SrSn$_2$Si$_2$ (P-3m1, No. 164), +2.25% uniaxial deformation along [0001], cell otherwise fixed by LDA (remark: doubtful) → electronic density of states near the Fermi level (within about 0.2 eV) 0.266 states/eV per atom
FeSi-type OsSi (P213) by CHGNet 0.3.0 (machine-learned potential) → bulk modulus 190 GPa
orthorhombic lithium manganese(III) oxide, (010) biaxial strain, ε = +1% by r²SCAN → total magnetic moment per atom 0.00 μ_B/atom
Zn4SiS6 (Cc) by PBE (remark: doubtful: the cell isn't fully relaxed) → average volume per atom 20.2 Å^3/atom
TiZrN2 (P4/mmm) by PET-OMAD-S (machine-learned potential) → ΔH$_f$ -1.89 eV/atom
K$_3$NaTe$_2$O$_6$ (P-3, No. 147) by PBEsol → ΔH$_f$ -1.54 eV/atom
Tb$_2$Ni$_2$Cd (P4/mbm, No. 127) by PBE → average volume per atom 20.1 Å^3/atom
CoNiTe$_2$ (P-3m1, No. 164) by SevenNet-0 (machine-learned potential) → average volume per atom 18.1 Å^3/atom
AgInAsCl (I2$_1$2$_1$2$_1$, No. 24) by PBEsol (remark: without LO-TO splitting) → highest-frequency Γ mode without LO–TO splitting 250 cm-1
Ga$_3$Al$_2$N$_5$ (I-4m2, No. 119) by LAK → orientationally averaged effective hole mass (harmonic average) 0.611 m0
CSi7 (P3m1) by PET-MAD-S 1.6 (machine-learned potential) → average volume per atom 17.6 Å^3/atom
Hf2Se3Te (P-3m1), P-3m1 order with 25% unlike pairs by PBE+D3(BJ) → electronic density of states near the Fermi level (within about 0.4 eV) 0.183 states/eV per atom, relative energy taking the P3m1 atomic ordering with 25% unlike-species pairs as zero -0.002 meV atom⁻¹
zinc aluminate spinel by PBE → average volume per atom 9.8 Å^3/atom; vs experimental value: volume = 9.44 Å³/atom (diffraction)
Ca$_2$MnVO$_5$ (Ima2, No. 46) by PBE+U → total magnetic moment per atom 0.67 μ_B/atom
GdFeGa2 (Cmmm) by PET-OMat-S (machine-learned potential) → polycrystalline shear modulus in the Voigt-Reuss-Hill approximation 38.11 GPa, isotropic Young's modulus in the Voigt–Reuss–Hill (VRH) scheme 97.33 GPa
GeSi4C5 (I-4), -3% uniaxial strain along [110] by HSE06 → calculated energy band gap 1.96 eV
YSeH (P-6m2, No. 187), (0001) biaxial strain, ε = +1% by LDA → CBM effective mass 0.27 m0
Ga$_7$Te$_{10}$ (R32, No. 155), under 8 GPa pressure by HSE06@PBE → calculated energy band gap 1.35 eV
MoNbCN (R3m, No. 160), under 3 GPa pressure by PBE → unit-cell parameter a 3.127 Å, c-axis lattice parameter 15.26 Å, density 8.282 g/cc, mean nearest-neighbour distance 2.140 Å, minimum distance from Nb to its nearest neighbors 2.189 Å, maximum first-shell bond length around niobium 2.206 Å
Ge$_3$SiO$_8$ (C2/m, No. 12), +2.25% uniaxial deformation along [100], cell otherwise fixed by HSE06@PBE → calculated minimum direct band gap 3.913 eV
Li$_2$TaNbO$_6$ (P4/m, No. 83) by PBE → CBM effective mass 0.46 m0
Sc$_5$InN$_6$ (P2/m, No. 10) by PW91 → orientationally averaged effective hole mass (harmonic average) 0.452 m0
In$_4$Te$_2$SeS (P3m1, No. 156), (0001) biaxial strain, ε = -1.5% by PBE+D3(BJ) → unit-cell parameter a 4.076 Å, c-axis lattice parameter 16.94 Å, density 5.623 g/cc, mean nearest-neighbour distance 2.708 Å, minimum distance from Te to its nearest neighbors 2.796 Å, maximum first-shell bond length around tellurium 2.800 Å
PtNi4 (R-3m), -1% biaxial strain in the (0001) plane by PBE → total magnetic moment per atom 0.60 μ_B/atom
ZrTiO4 (P-4m2), at 8 GPa by mBJ → calculated minimum direct band gap 3.544 eV; vs experimental value: ZrTiO4 (alloy, Pbcn) at ambient pressure: band gap = 3.65 eV (diffuse reflectance at room temperature)
tellurium-I by LDA → elastic stiffness constant C$_{44}$ 49.12 GPa, ν$_{VRH}$ 0.240, v$_L$ (polycrystal) 3.334 km s⁻¹, shear sound speed (polycrystalline) 1.950 km s⁻¹, Debye characteristic temperature from elastic data 202.6 K; vs experimental value: C44 = 31.8 GPa (single crystal), Poisson's ratio = 0.33 (hexagonal), longitudinal speed of sound = 2610 m/s (hexagonal, 293 K), transverse speed of sound = 1.41 km/s (polycrystal, 98% dense, ultrasonic pulse-echo), Debye temperature = 153 K (trigonal)
Ga$_2$AlPAs$_2$ (P3m1, No. 156), (11-20) biaxial strain, ε = +0.75% by r²SCAN → unit-cell parameter a 3.979 Å, c-axis lattice parameter 9.773 Å, density 4.327 g/cc, mean nearest-neighbour distance 2.417 Å, minimum distance from Ga to its nearest neighbors 2.385 Å, maximum first-shell bond length around gallium 2.461 Å
Cs$_2$RbBiH$_6$ (Fm-3m, No. 225) by PET-MAD-S 1.6 (machine-learned potential) → average volume per atom 23.2 Å^3/atom
MnSiS$_3$, two-dimensional crystal, using the ZnSiS$_3$ cell parameters by LDA → electronic density of states near the Fermi level (within about 0.2 eV) 0.449 states/eV per atom, spin polarization ratio near the Fermi energy -62.23 %, largest atomic spin magnetic moment 2.955 Bohr magnetons
SnFCl (P4/nmm, No. 129), using the PbFCl cell parameters by PBEsol → wavenumber of the lowest-lying optical phonon at the Brillouin zone centre (negative if imaginary) -84.27 cm-1
Sr$_2$Br$_3$I (P-6m2, No. 187), (10-10) biaxial strain, ε = +0.75% by PET-OMAD-S+D3(BJ) (machine-learned potential) → average volume per atom 46.0 Å^3/atom
Al$_2$AsSb (P4/mmm, No. 123) by r²SCAN → wavenumber of the lowest-lying optical phonon at the Brillouin zone centre (negative if imaginary) -68.13 cm-1